Relaxed structures from a DFT study of interstitial Mo in GeO2 (P3121)

They can include metastable forms and reference structures, such as a clean host or a free molecule. Learned potentials proposed many of the starting structures, and made any amorphous part.

A periodic cell (Ge24MoO48, atomic moments summing to 1.8 μB), relaxed in r2SCAN with forces of up to 0.21 eV/Å left:
73
Lattice="-4.9875 -8.6387 0 -9.9751 0 0 0 0 -11.3487" pbc="T T T"
Ge -0.933 -1.601 -11.328
Ge -4.143 -6.441 -11.084
O -1.882 -0.18 -10.923
O -6.581 -0.447 -10.733
Mo -11.599 -4.303 -10.649
O -3.445 -3.789 -10.598
O -6.121 -3.304 -10.133
O -14.098 -7.903 -10.048
O -8.908 -7.241 -9.921
O -10.831 -2.704 -9.938
Ge -7.94 -4.461 -9.577
Ge -4.807 -4.498 -9.612
Ge -7.872 -8.6 -9.458
Ge -7.737 -0.154 -9.426
O -11.603 -5.46 -9.041
O -8.427 -1.706 -8.977
O -3.82 -1.36 -8.951
O -6.353 -5.475 -8.885
O -6.821 -8.217 -8.093
O -11.883 -8.13 -8.041
O -4.306 -3.976 -7.959
O -8.673 -4.183 -7.909
Ge -11.232 -6.514 -7.713
Ge -6.23 -6.657 -7.538
Ge -3.61 -2.416 -7.528
Ge -8.415 -2.528 -7.404
O -9.569 -6.876 -7.197
O -4.524 -6.789 -7.158
O -1.92 -2.664 -7.091
O -6.73 -2.474 -6.91
O -11.986 -5.91 -6.215
O -9.407 -1.747 -6.191
O -7.062 -6.093 -6.103
O -4.283 -1.615 -6.085
Ge -8.771 -6.331 -5.724
Ge -3.683 -6.134 -5.745
Ge -11.075 -2.011 -5.677
Ge -5.942 -1.797 -5.506
O -1.681 -0.414 -5.205
O -9.389 -4.801 -5.126
O -4.26 -4.592 -5.117
O -6.594 -0.22 -5.067
O -8.917 -7.484 -4.383
O -13.891 -7.276 -4.41
O -11.298 -3.016 -4.235
O -6.188 -2.851 -4.108
Ge -12.844 -8.571 -3.867
Ge -2.813 -0.113 -3.888
Ge -10.312 -4.371 -3.687
Ge -5.229 -4.265 -3.676
O -8.773 -1.398 -3.519
O -6.361 -5.568 -3.325
O -3.646 -1.553 -3.305
O -11.426 -5.583 -3.05
O -6.898 -8.278 -2.446
O -9.167 -3.906 -2.433
O -12.173 -8.23 -2.28
O -4.239 -4.013 -2.216
Ge -6.33 -6.689 -1.968
Ge -8.554 -2.311 -2.026
Ge -3.505 -2.459 -1.79
Ge -11.414 -6.756 -1.714
O -9.778 -7.361 -1.394
O -6.949 -2.64 -1.38
O -4.723 -6.965 -1.338
O -1.858 -2.739 -1.104
O -9.348 -1.384 -0.731
O -7.286 -6.012 -0.64
O -4.426 -1.58 -0.574
O -12.369 -6.154 -0.303
Ge -8.939 -6.414 -0.158
O -10.012 -5.018 -0.147
Ge -6.039 -1.985 -0.017

A periodic cell (Ge24MoO48, charge +4, atomic moments summing to 1.8 μB), relaxed in r2SCAN with forces of up to 0.67 eV/Å left:
73
Lattice="-4.9875 -8.6387 0 -9.9751 0 0 0 0 -11.3487" pbc="T T T"
Ge -8.435 -6.519 -11.34
O -4.034 -4.369 -11.163
O -6.663 -0.18 -10.859
O -1.701 -0.398 -10.812
O -8.781 -4.879 -10.48
O -11.23 -3.061 -10.052
O -8.812 -7.539 -9.957
O -6.513 -3.078 -10.024
Mo -4.606 -3.028 -10.035
O -13.73 -7.053 -9.926
Ge -12.743 -8.45 -9.516
Ge -10.242 -4.334 -9.454
Ge -2.679 -0.108 -9.381
Ge -7.399 -4.367 -9.277
O -3.627 -1.598 -8.964
O -8.825 -1.139 -9.022
O -6.554 -5.822 -8.904
O -11.197 -5.634 -8.892
O -4.341 -3.91 -8.279
O -8.865 -3.76 -8.305
O -11.69 -8.266 -8.11
O -6.732 -8.406 -7.945
Ge -11.03 -6.756 -7.507
Ge -8.545 -2.042 -7.544
Ge -6.138 -6.81 -7.447
Ge -3.546 -2.64 -7.366
O -6.89 -2.468 -7.155
O -4.446 -7.037 -7.051
O -9.336 -6.92 -7.084
O -1.833 -2.737 -7.01
O -11.895 -6.033 -6.165
O -6.909 -5.983 -6.106
O -4.361 -1.716 -6.12
O -9.424 -1.633 -6.116
Ge -13.568 -6.276 -5.691
Ge -6.052 -1.931 -5.67
Ge -8.585 -6.24 -5.623
Ge -1.12 -1.918 -5.597
O -9.297 -4.664 -5.273
O -4.259 -4.691 -5.312
O -1.773 -0.35 -5.168
O -6.654 -0.354 -5.139
O -6.346 -3.053 -4.356
O -13.66 -7.241 -4.196
O -8.762 -7.236 -4.187
O -11.294 -2.974 -4.198
Ge -5.253 -4.352 -3.88
Ge -10.282 -4.371 -3.846
Ge -7.745 -0.026 -3.81
Ge -7.714 -8.576 -3.736
O -11.265 -5.768 -3.359
O -6.248 -5.68 -3.304
O -8.883 -1.262 -3.329
O -3.862 -1.199 -3.237
O -4.186 -3.954 -2.532
O -9.292 -4.041 -2.402
O -11.617 -8.358 -2.257
O -6.653 -8.287 -2.344
Ge -8.689 -2.445 -2.029
Ge -3.604 -2.406 -1.991
Ge -5.964 -6.721 -1.917
Ge -11.029 -6.622 -1.864
O -6.97 -2.482 -1.617
O -9.383 -6.993 -1.375
O -4.285 -6.86 -1.395
O -1.98 -2.63 -1.381
Ge -6.244 -1.049 -0.942
O -4.605 -1.718 -0.597
O -6.807 -6.11 -0.456
O -9.364 -1.796 -0.525
O -11.78 -5.932 -0.442
Ge -11.042 -1.91 -0.07
Ge -3.528 -6.062 -0.017

A periodic cell (Ge54MoO108, charge +4, atomic moments summing to 1.8 μB), relaxed in r2SCAN with forces of up to 0.14 eV/Å left:
163
Lattice="7.4813 -4.3193 -11.3487 0 8.6387 -11.3487 7.4813 4.3193 11.3487" pbc="T T T"
Ge 7.528 4.27 -20.706
O 6.079 4.861 -19.662
O 8.035 2.659 -17.482
Ge 6.376 2.425 -16.938
O 5.702 3.994 -16.545
O 8.62 5.599 -15.666
O 3.675 5.695 -15.593
O 6.28 1.405 -15.492
Ge 9.711 4.299 -15.191
Ge 7.191 -0.041 -15.137
Ge 4.725 4.365 -15.109
O 8.704 2.918 -14.693
O 11.117 7.243 -14.664
O 6.198 7.309 -14.661
O 10.687 4.632 -13.75
O 5.787 4.701 -13.738
O 8.298 0.294 -13.599
Ge 11.305 6.205 -13.251
Ge 6.433 6.268 -13.254
Ge 8.882 2.051 -13.187
O 5.554 1.739 -12.762
O 8.115 6.036 -12.772
O 3.135 6.119 -12.739
Ge 8.733 -1.026 -12.289
O 7.995 2.73 -11.849
O 10.595 6.921 -11.8
O 5.662 6.978 -11.829
Ge 6.295 2.54 -11.379
Ge 3.983 6.807 -11.351
Ge 8.891 6.724 -11.341
O 3.443 8.501 -11.1
O 5.657 4.093 -10.894
O 8.287 8.302 -10.854
O 8.331 -0.174 -10.841
O 10.731 3.896 -10.843
O 13.592 8.096 -10.515
O 8.487 -3.084 -10.072
O 6.139 1.473 -9.973
O 13.597 5.461 -9.952
O 11.128 1.213 -9.927
O 8.726 5.677 -9.93
O 3.681 5.821 -9.925
Ge 7.211 0.18 -9.51
Ge 4.672 4.43 -9.456
Ge 7.24 8.629 -9.469
Ge 9.726 4.317 -9.448
Ge 12.154 8.622 -9.443
O 6.181 -1.187 -9.03
O 8.671 3.002 -8.961
O 3.644 3.083 -8.976
O 6.187 7.315 -8.982
O 0.937 7.182 -8.944
O 11.225 7.313 -8.858
O 3.151 9.113 -8.248
O 8.217 0.406 -8.086
O 5.718 4.71 -8.061
O 10.775 4.653 -8.058
O 8.242 8.999 -8.064
Ge 3.876 2.002 -7.594
Ge 6.379 6.263 -7.572
Ge 6.415 -2.073 -7.54
Ge 8.854 1.967 -7.541
Ge 1.3 6.164 -7.507
Ge 11.37 6.184 -7.466
O 8.063 -2.501 -7.123
O 5.541 1.726 -7.089
O 10.524 1.692 -7.063
O 3.001 6.024 -7.124
O 8.046 6.022 -7.066
O 13.067 6.054 -7.018
O 5.611 10.241 -6.985
O 3.04 2.662 -6.177
O 5.525 6.979 -6.199
O 5.513 -1.667 -6.13
O 10.551 -1.653 -6.114
O 8.03 2.644 -6.14
O 13.024 2.567 -6.115
O 10.532 6.933 -6.124
Ge 3.817 -1.927 -5.671
Ge 1.381 2.378 -5.696
Ge 6.345 2.423 -5.68
Ge 3.856 6.721 -5.735
Ge 8.845 6.714 -5.653
Ge 8.867 -1.9 -5.637
Ge 11.332 2.372 -5.648
O 3.165 -0.356 -5.254
O 3.211 8.31 -5.28
O 8.199 -0.342 -5.202
O 5.687 3.986 -5.212
O 10.744 3.961 -5.177
O 8.232 8.289 -5.167
O 0.784 3.957 -5.124
O 11.146 1.289 -4.262
O 1.156 1.352 -4.277
O 6.146 1.367 -4.267
O 3.673 5.732 -4.281
O 8.671 5.669 -4.244
O 6.235 9.979 -4.189
Ge 12.164 -0.072 -3.815
Ge 2.195 0.006 -3.827
Ge 7.195 0.037 -3.786
Ge 9.721 4.339 -3.781
Ge 4.71 4.391 -3.807
Ge 7.265 8.625 -3.728
O 8.683 2.996 -3.318
O 3.596 3.117 -3.267
O 13.506 3.078 -3.292
O 11.171 7.342 -3.297
O 8.653 11.652 -3.259
O 6.192 7.323 -3.242
O 3.268 0.392 -2.481
O 13.152 0.31 -2.38
O 8.222 0.375 -2.39
O 5.717 4.681 -2.387
O 10.748 4.691 -2.384
O 8.293 8.999 -2.333
Ge 3.908 1.94 -2.002
Ge 13.698 1.914 -1.976
Ge 8.876 1.937 -1.929
Ge 6.387 6.225 -1.875
Ge 11.351 6.272 -1.905
Ge 8.943 10.572 -1.894
O 0.463 1.876 -1.573
O 5.518 1.698 -1.383
O 10.55 1.706 -1.423
O 8.059 5.989 -1.395
O 5.526 10.343 -1.444
O 3.003 5.914 -1.305
O 2.881 2.597 -0.609
O 8.078 2.629 -0.507
O 13.033 2.55 -0.471
O 5.551 6.885 -0.455
O 10.549 6.953 -0.486
O 8.067 11.194 -0.463
Ge 6.421 2.379 -0.021
Ge 11.332 2.436 -0.032
Ge 8.881 6.695 -0.001
Ge 6.438 10.74 -0.028
Ge 3.894 6.646 0.061
O 5.725 3.919 0.48
O 10.752 3.977 0.524
O 8.216 8.243 0.529
Mo 2.914 1.256 1.313
O 11.197 1.283 1.334
O 6.153 1.297 1.359
O 8.659 5.649 1.406
Ge 4.764 4.274 1.903
Ge 9.717 4.347 1.916
Ge 7.198 8.479 1.947
O 3.801 2.786 2.365
O 8.71 2.975 2.371
O 6.136 7.159 2.404
O 10.749 4.737 3.283
O 5.671 4.57 3.372
O 8.164 8.907 3.37
Ge 8.889 1.916 3.77
Ge 6.331 6.147 3.844
Ge 3.926 1.788 3.985
O 10.588 1.671 4.228
O 8.024 5.974 4.28
O 8.103 2.615 5.193
Ge 6.455 2.354 5.742
O 5.746 3.911 6.17

A periodic cell (Ge24MoO48, charge +2), relaxed in r2SCAN with forces of up to 0.71 eV/Å left:
73
Lattice="-4.9875 -8.6387 0 -9.9751 0 0 0 0 -11.3487" pbc="T T T"
Ge -6.21 -1.937 -11.238
O -4.361 -4.668 -10.982
O -9.287 -4.54 -11.035
O -2.059 -0.384 -10.995
O -6.542 -0.287 -10.718
O -13.653 -7.14 -9.876
O -11.28 -2.898 -9.911
O -8.741 -7.114 -9.848
O -6.287 -2.97 -9.813
Ge -10.215 -4.215 -9.452
Ge -7.802 -8.566 -9.436
Ge -12.657 -8.533 -9.402
Ge -5.209 -4.304 -9.449
O -11.102 -5.657 -9.033
O -6.208 -5.669 -8.978
O -8.694 -1.262 -8.952
O -3.802 -1.287 -8.931
O -6.626 -8.311 -8.154
O -9.087 -3.915 -8.158
O -4.079 -3.961 -8.141
O -11.682 -8.202 -7.979
Ge -5.979 -6.761 -7.616
Ge -10.961 -6.66 -7.564
Ge -8.464 -2.358 -7.592
Ge -3.536 -2.385 -7.563
O -9.323 -7.06 -7.058
O -4.307 -7.013 -7.133
O -1.858 -2.675 -7.084
O -6.794 -2.617 -7.123
O -6.793 -6.142 -6.173
O -11.82 -5.897 -6.215
O -9.293 -1.801 -6.129
O -4.337 -1.715 -6.127
Ge -13.488 -6.231 -5.765
Ge -8.453 -6.405 -5.669
Ge -10.969 -2.072 -5.672
Ge -6.033 -1.922 -5.698
O -4.261 -4.691 -5.319
O -9.112 -4.834 -5.237
O -6.734 -0.388 -5.179
O -1.605 -0.509 -5.114
O -13.702 -7.227 -4.312
O -6.317 -2.983 -4.312
O -8.663 -7.447 -4.235
O -11.096 -3.09 -4.223
Ge -5.367 -4.415 -3.987
Ge -12.743 -8.616 -3.823
Ge -10.139 -4.521 -3.849
Ge -2.722 -0.211 -3.804
O -6.42 -5.771 -3.517
O -11.219 -5.842 -3.407
O -3.751 -1.521 -3.295
O -8.987 -1.084 -3.088
O -9.055 -4.36 -2.452
O -6.604 -8.342 -2.37
O -4.518 -4.182 -2.446
O -11.805 -8.36 -2.342
Ge -6.245 -6.573 -1.99
Ge -11.107 -6.802 -1.934
Ge -3.859 -2.644 -1.922
Mo -9.867 -0.623 -1.474
O -4.609 -7.051 -1.37
O -9.475 -7.076 -1.325
O -2.267 -3.044 -1.289
Ge -8.946 -3.122 -1.218
O -7.22 -2.78 -1.08
O -11.987 -5.99 -0.633
O -7.026 -5.933 -0.572
O -4.626 -1.774 -0.615
Ge -1.48 -2.024 -0.084
O -9.004 -0.545 -0.052
Ge -8.672 -6.238 -0.014
Ge -3.631 -6.212 -0.017

A periodic cell (Ge54MoO108, charge +2), relaxed in r2SCAN:
163
Lattice="7.4813 -4.3193 -11.3487 0 8.6387 -11.3487 7.4813 4.3193 11.3487" pbc="T T T"
O 8.038 2.562 -17.536
Ge 6.365 2.31 -17.058
O 5.691 3.872 -16.593
O 8.586 5.628 -15.653
O 6.146 1.273 -15.645
O 3.808 5.626 -15.484
Ge 4.733 4.157 -15.15
Ge 9.618 4.267 -15.224
Ge 7.167 -0.069 -15.143
O 8.602 2.91 -14.752
O 11.064 7.262 -14.707
O 5.88 4.328 -13.805
O 10.593 4.62 -13.795
O 8.157 0.321 -13.727
Ge 8.792 1.911 -13.312
Ge 11.21 6.192 -13.308
Mo 5.072 8.039 -12.815
O 5.416 1.59 -12.721
O 2.679 5.659 -12.662
Ge 6.014 5.534 -12.54
O 7.741 5.881 -12.425
O 7.944 2.675 -11.948
O 10.372 6.919 -11.944
Ge 6.303 2.376 -11.439
Ge 11.265 2.414 -11.393
Ge 3.499 6.622 -11.442
Ge 13.643 6.68 -11.356
O 5.954 8.119 -11.42
Ge 8.658 -1.856 -11.343
Ge 8.787 6.709 -11.246
O 5.67 4.084 -11.054
O 2.94 8.259 -10.986
O 8.028 -0.284 -10.882
O 10.632 3.984 -10.91
O 13.065 8.268 -10.882
O 8.4 8.35 -10.724
O 11.097 1.38 -9.966
O 8.549 -2.884 -9.915
O 6.129 1.51 -9.917
O 13.535 5.623 -9.947
O 3.666 5.728 -9.942
O 8.669 5.687 -9.815
Ge 4.706 4.388 -9.494
Ge 2.085 8.709 -9.473
Ge 7.1 0.103 -9.423
Ge 9.704 4.318 -9.442
Ge 7.268 8.728 -9.415
Ge 12.116 8.656 -9.442
O 3.72 3.019 -9.05
O 8.655 2.979 -8.995
O 1.098 7.338 -8.998
O 11.115 7.296 -8.956
O 6.239 7.353 -8.999
O 6.054 -1.222 -8.925
O 5.798 4.721 -8.176
O 3.223 9.029 -8.171
O 8.166 0.394 -8.054
O 10.742 4.639 -8.055
O 13.181 9.04 -8.089
O 8.201 9.05 -7.96
Ge 6.327 -2.356 -7.59
Ge 8.854 1.946 -7.581
Ge 3.877 1.972 -7.618
Ge 1.34 6.237 -7.631
Ge 11.344 6.222 -7.571
Ge 6.393 6.29 -7.6
O 3.032 6.017 -7.189
O 8.01 -2.611 -7.138
O 5.547 1.739 -7.117
O 10.516 1.659 -7.09
O 8.028 5.969 -7.062
O 13.025 5.968 -7.121
O 10.472 -1.693 -6.2
O 3.032 2.638 -6.218
O 13.016 2.586 -6.17
O 8.041 2.659 -6.179
O 10.53 6.92 -6.163
O 5.501 6.963 -6.232
O 5.577 -1.746 -6.102
Ge 3.817 6.724 -5.775
Ge 8.806 -1.961 -5.704
Ge 1.381 2.342 -5.681
Ge 6.361 2.449 -5.72
Ge 11.341 2.358 -5.689
Ge 8.858 6.676 -5.676
Ge 3.918 -2.018 -5.598
O 5.682 4.008 -5.263
O 3.154 8.28 -5.288
O 8.127 -0.41 -5.192
O 0.724 3.889 -5.178
O 10.711 3.932 -5.214
O 8.176 8.231 -5.208
O 3.309 -0.438 -5.086
O 3.592 5.669 -4.37
O 6.052 9.907 -4.355
O 11.111 1.312 -4.281
O 6.156 1.42 -4.294
O 8.645 5.619 -4.278
O 1.28 1.317 -4.22
Ge 4.66 4.373 -3.877
Ge 7.029 8.521 -3.903
Ge 2.205 -0.093 -3.776
Ge 12.123 -0.046 -3.806
Ge 7.17 0.064 -3.815
Ge 9.669 4.264 -3.833
O 8.63 2.919 -3.367
O 3.591 3.021 -3.401
O 6.043 7.148 -3.413
O 13.602 2.918 -3.32
O 11.094 7.208 -3.328
O 8.654 11.563 -3.26
O 5.949 -1.051 -3.076
O 13.132 0.297 -2.391
O 3.343 0.375 -2.366
O 8.117 0.37 -2.356
O 5.594 4.627 -2.401
O 10.629 4.589 -2.383
O 7.925 8.887 -2.427
Ge 8.825 1.929 -1.924
Ge 13.743 1.871 -1.907
Ge 3.679 2.135 -1.916
Ge 6.262 6.201 -1.928
Ge 11.233 6.163 -1.906
Ge 8.559 10.421 -1.907
O 0.465 1.671 -1.398
O 10.465 1.659 -1.379
O 7.923 5.944 -1.411
O 2.966 5.996 -1.426
O 5.382 10.277 -1.414
O 5.316 1.634 -1.327
O 7.929 2.682 -0.596
O 5.452 6.958 -0.556
O 12.958 2.583 -0.495
O 2.861 2.726 -0.507
O 10.421 6.922 -0.537
O 7.824 11.244 -0.544
Ge 6.318 2.44 0.018
Ge 11.284 2.381 0.014
Ge 8.747 6.686 -0.033
O 5.571 3.974 0.391
O 8.115 8.264 0.427
O 10.654 3.963 0.458
O 11.091 1.372 1.449
O 8.619 5.662 1.404
O 6.263 1.486 1.489
Ge 9.683 4.344 1.886
Ge 4.649 4.364 1.867
Ge 7.134 8.629 1.855
O 3.618 3.02 2.336
O 8.684 3.002 2.426
O 6.15 7.27 2.374
O 5.718 4.664 3.237
O 8.213 8.99 3.208
O 10.729 4.724 3.258
Ge 3.816 1.958 3.735
Ge 6.355 6.217 3.775
Ge 8.86 1.973 3.851
O 5.49 1.711 4.215
O 8.015 5.93 4.305
O 10.52 1.672 4.366
O 7.994 2.653 5.233
Ge 6.298 2.376 5.635
O 5.676 3.936 6.152

A periodic cell (Ge24MoO48, atomic moments summing to 1.8 μB), relaxed in r2SCAN with forces of up to 0.33 eV/Å left:
73
Lattice="-4.9875 -8.6387 0 -9.9751 0 0 0 0 -11.3487" pbc="T T T"
Ge -3.769 -6.302 -11.21
O -7.022 -0.115 -11.091
O -9.333 -4.763 -10.791
O -4.686 -4.827 -10.798
O -1.412 -0.25 -10.709
O -5.638 -2.442 -10.391
Ge -6.542 -4.654 -10.168
O -8.914 -7.568 -10.105
O -11.52 -3.101 -10.094
Mo -3.922 -2.994 -10.044
O -13.795 -7.239 -9.738
Ge -7.75 -0.015 -9.523
Ge -7.476 -8.374 -9.395
Ge -10.367 -4.286 -9.434
O -6.563 -6.431 -9.178
O -11.36 -5.652 -8.955
O -8.767 -1.342 -8.952
O -3.477 -1.258 -8.958
O -4.005 -3.694 -8.22
O -11.666 -8.348 -8.123
O -9.32 -3.886 -8.068
O -6.822 -8.448 -7.716
Ge -11.12 -6.764 -7.598
Ge -6.122 -6.83 -7.492
Ge -8.579 -2.367 -7.544
Ge -3.463 -2.203 -7.41
O -9.41 -6.887 -7.172
O -4.426 -6.879 -7.07
O -6.895 -2.653 -7.087
O -1.811 -2.531 -6.945
O -6.942 -5.918 -6.212
O -11.893 -6.113 -6.147
O -9.286 -1.671 -6.073
O -4.439 -1.522 -6.116
Ge -8.623 -6.206 -5.746
Ge -6.112 -1.916 -5.678
Ge -13.572 -6.248 -5.646
Ge -10.952 -1.863 -5.544
O -9.285 -4.675 -5.21
O -4.208 -4.662 -5.18
O -6.835 -0.399 -5.155
O -1.548 -0.283 -5.008
O -8.81 -7.303 -4.368
O -13.858 -7.312 -4.263
O -11.309 -3.043 -4.293
O -6.232 -2.97 -4.269
Ge -7.757 -8.573 -3.782
Ge -10.242 -4.343 -3.755
Ge -5.181 -4.275 -3.75
Ge -7.908 -0.074 -3.784
O -11.413 -5.594 -3.323
O -3.717 -1.351 -3.329
O -6.241 -5.583 -3.222
O -8.965 -1.352 -3.209
O -11.899 -8.233 -2.4
O -9.148 -4.058 -2.409
O -4.087 -3.945 -2.39
O -6.98 -8.145 -2.254
Ge -3.155 -2.478 -2.087
Ge -11.361 -6.635 -1.903
Ge -6.187 -6.648 -1.826
O -11.373 -2.497 -1.808
Ge -8.677 -2.447 -1.795
O -9.673 -6.912 -1.458
O -6.997 -2.596 -1.391
O -4.585 -7.039 -1.254
Ge -5.884 -1.287 -0.663
O -7.152 -5.948 -0.47
O -12.163 -5.841 -0.531
O -3.26 -2.039 -0.339
O -9.425 -1.883 -0.293
Ge -1.221 -1.868 -0.095
Ge -8.861 -6.356 -0.022

A periodic cell (Ge54MoO108, atomic moments summing to 1.8 μB), relaxed in r2SCAN with forces of up to 0.18 eV/Å left:
163
Lattice="7.4813 -4.3193 -11.3487 0 8.6387 -11.3487 7.4813 4.3193 11.3487" pbc="T T T"
O 8.005 2.63 -17.508
Ge 6.339 2.373 -17.014
O 5.7 3.932 -16.497
O 8.565 5.588 -15.711
Ge 9.605 4.264 -15.21
Ge 7.143 -0.03 -15.105
Ge 4.662 4.297 -15.116
O 8.609 2.914 -14.695
O 11.144 7.27 -14.675
O 6.122 7.329 -14.616
O 10.57 4.642 -13.784
O 8.14 0.384 -13.701
O 5.621 4.715 -13.695
Ge 11.241 6.187 -13.294
Ge 8.782 1.954 -13.219
Ge 6.242 6.282 -13.201
O 5.511 1.713 -12.74
O 2.95 5.89 -12.665
O 7.905 5.995 -12.71
O 7.965 2.733 -11.865
O 10.455 6.856 -11.863
O 5.386 7.035 -11.839
Ge 13.627 6.537 -11.351
Ge 11.328 2.334 -11.324
Ge 6.316 2.408 -11.324
Ge 8.793 6.64 -11.336
Ge 3.736 6.681 -11.3
O 7.99 -0.181 -11.026
O 5.668 3.987 -10.864
O 12.988 8.113 -10.899
O 2.859 8.174 -10.932
O 10.724 3.898 -10.802
O 8.222 8.231 -10.841
Ge 0.909 8.502 -10.302
O 11.233 1.188 -9.976
O 6.1 1.422 -9.874
O 13.521 5.529 -9.917
O 8.631 5.59 -9.93
O 3.667 5.681 -9.86
Ge 7.148 0.024 -9.528
Ge 7.19 8.604 -9.468
Ge 12.064 8.613 -9.474
Ge 4.693 4.319 -9.432
Ge 9.69 4.281 -9.423
O 6.118 -1.316 -9.002
O 8.665 2.933 -8.967
O 1.135 7.206 -9.004
O 6.183 7.255 -8.968
O 3.61 3.018 -8.942
O 11.026 7.307 -8.911
O 13.182 8.993 -8.154
O 3.599 9.096 -8.215
O 8.217 0.305 -8.127
O 5.722 4.648 -8.032
O 10.686 4.663 -8.016
O 8.122 9.066 -8.047
Ge 6.316 -2.396 -7.63
Ge 8.847 1.85 -7.581
Ge 3.84 1.941 -7.563
Ge 1.333 6.245 -7.58
Ge 6.35 6.218 -7.547
Ge 11.299 6.24 -7.528
O 8.012 -2.65 -7.193
O 5.526 1.717 -7.118
O 10.529 1.67 -7.083
O 8.022 5.991 -7.05
O 12.986 6.045 -7.085
O 2.989 5.935 -7.044
O 5.531 -1.778 -6.174
O 8.042 2.538 -6.167
O 5.506 6.93 -6.17
O 10.477 -1.675 -6.116
O 3.084 2.628 -6.117
O 12.971 2.706 -6.099
O 10.499 6.913 -6.103
Ge 3.85 -1.971 -5.689
Ge 8.769 -1.977 -5.749
Ge 6.356 2.362 -5.707
Ge 11.292 2.389 -5.658
Ge 3.832 6.663 -5.69
Ge 1.43 2.395 -5.564
Ge 8.823 6.67 -5.629
O 8.113 -0.425 -5.275
O 3.243 -0.397 -5.183
O 10.6 3.924 -5.15
O 5.806 3.952 -5.175
O 3.187 8.243 -5.236
O 8.159 8.242 -5.186
O 0.758 3.948 -5.099
O 6.104 1.24 -4.367
O 11.087 1.302 -4.283
O 3.708 5.632 -4.256
O 13.584 5.6 -4.296
O 11.1 9.939 -4.285
O 8.612 5.643 -4.21
O 1.313 1.354 -4.14
O 6.248 10.029 -4.102
Ge 7.202 -0.029 -3.811
Ge 4.781 4.325 -3.788
Ge 7.194 8.59 -3.753
Ge 2.323 -0.021 -3.725
Ge 12.151 0.032 -3.7
Ge 9.634 4.289 -3.715
O 3.794 2.948 -3.277
O 13.622 2.939 -3.257
O 6.134 7.279 -3.265
O 11.102 7.291 -3.27
O 8.547 3.011 -3.194
O 8.694 11.678 -3.179
O 8.377 0.271 -2.53
O 3.459 0.293 -2.394
O 10.689 4.67 -2.351
O 8.232 8.925 -2.368
O 13.078 0.379 -2.254
O 5.732 4.673 -2.338
Ge 4.349 1.776 -2.086
Ge 8.78 1.857 -1.864
Ge 6.364 6.24 -1.851
Ge 11.312 6.241 -1.863
Ge 8.795 10.505 -1.866
O 6.114 1.708 -1.825
Ge 13.791 1.936 -1.79
O 10.487 1.7 -1.444
O 2.969 6.007 -1.364
O 8.035 6.033 -1.355
O 5.404 10.148 -1.419
O 0.444 1.672 -1.231
Ge 1.62 2.973 -0.573
O 12.899 2.69 -0.462
O 5.515 6.917 -0.462
O 7.843 11.139 -0.493
O 10.516 6.943 -0.449
O 4.286 2.198 -0.321
O 8.082 2.41 -0.335
Ge 6.305 2.355 -0.124
Ge 11.234 2.396 -0.01
Ge 8.846 6.733 0.054
O 10.583 3.948 0.511
O 8.194 8.301 0.53
O 6.089 3.968 0.628
O 1.962 1.829 1.07
O 6.013 1.151 1.242
Mo 3.67 1.209 1.333
O 11.043 1.314 1.385
O 8.641 5.716 1.481
Ge 9.63 4.334 1.939
Ge 4.973 4.368 1.927
Ge 7.184 8.608 1.951
O 6.191 7.236 2.43
O 4.057 2.934 2.497
O 8.548 3.061 2.491
O 10.686 4.69 3.313
O 5.767 4.723 3.446
O 8.137 8.965 3.386
Ge 8.823 1.955 3.832
Ge 6.388 6.302 3.914
Ge 4.029 1.916 4.033
O 10.515 1.674 4.24
O 8.041 6.001 4.425
O 5.696 1.746 4.508
O 8.164 2.63 5.335
Ge 6.505 2.483 5.889
O 5.799 4.03 6.315

A periodic cell (Ge24MoO48, atomic moments summing to 1.8 μB), relaxed in r2SCAN with forces of up to 0.34 eV/Å left:
73
Lattice="-4.9875 -8.6387 0 -9.9751 0 0 0 0 -11.3487" pbc="T T T"
Ge -3.665 -6.248 -11.321
O -8.593 -0.379 -11.293
Ge -6.115 -1.978 -11.249
O -9.308 -4.53 -11.057
O -4.369 -4.678 -10.96
O -2.328 -0.337 -10.951
O -6.256 -0.345 -10.603
O -11.249 -2.764 -9.911
O -8.879 -7.053 -9.799
O -13.579 -7.035 -9.758
O -6.272 -2.995 -9.8
Ge -12.691 -8.599 -9.602
Ge -10.235 -4.125 -9.5
Ge -7.994 -8.551 -9.395
Ge -5.204 -4.327 -9.427
O -11.174 -5.537 -9.066
O -6.226 -5.679 -8.966
O -8.686 -1.288 -8.934
O -3.938 -1.282 -8.811
O -9.082 -3.927 -8.188
O -6.768 -8.305 -8.145
O -11.774 -8.188 -8.096
O -4.076 -3.996 -8.108
Ge -11.072 -6.652 -7.682
Ge -6.07 -6.784 -7.606
Ge -8.44 -2.385 -7.602
Ge -3.537 -2.42 -7.522
O -4.422 -7.07 -7.083
O -9.441 -7.048 -7.102
O -6.789 -2.694 -7.072
O -1.849 -2.689 -7.072
O -11.901 -5.895 -6.303
O -6.903 -6.137 -6.19
O -9.279 -1.835 -6.137
O -4.323 -1.796 -6.06
Ge -13.545 -6.23 -5.79
Ge -8.569 -6.411 -5.711
Ge -10.952 -2.076 -5.659
Ge -6.026 -1.974 -5.658
O -9.196 -4.837 -5.252
O -4.326 -4.701 -5.324
O -1.641 -0.509 -5.189
O -6.697 -0.405 -5.221
O -8.708 -7.472 -4.288
O -13.665 -7.207 -4.328
O -11.141 -3.11 -4.232
O -6.288 -2.995 -4.238
Ge -5.3 -4.404 -3.888
Ge -7.814 -0.05 -3.912
Ge -10.137 -4.496 -3.806
Ge -2.697 -0.189 -3.823
O -11.231 -5.815 -3.393
O -6.364 -5.738 -3.423
O -3.705 -1.516 -3.299
O -9.017 -1.18 -3.321
O -8.995 -4.361 -2.464
O -4.292 -4.172 -2.461
O -11.888 -8.371 -2.4
O -6.614 -8.356 -2.435
Ge -11.182 -6.828 -1.953
Ge -6.277 -6.661 -1.946
Ge -3.667 -2.622 -1.904
Mo -9.546 -0.641 -1.438
O -9.548 -7.087 -1.332
O -4.641 -7.038 -1.31
Ge -8.819 -3.056 -1.273
O -2.079 -2.9 -1.244
O -7.05 -2.909 -1.092
O -12.035 -6.021 -0.64
O -7.101 -5.999 -0.559
O -4.531 -1.832 -0.613
Ge -1.316 -1.754 -0.059
Ge -8.758 -6.246 -0.009
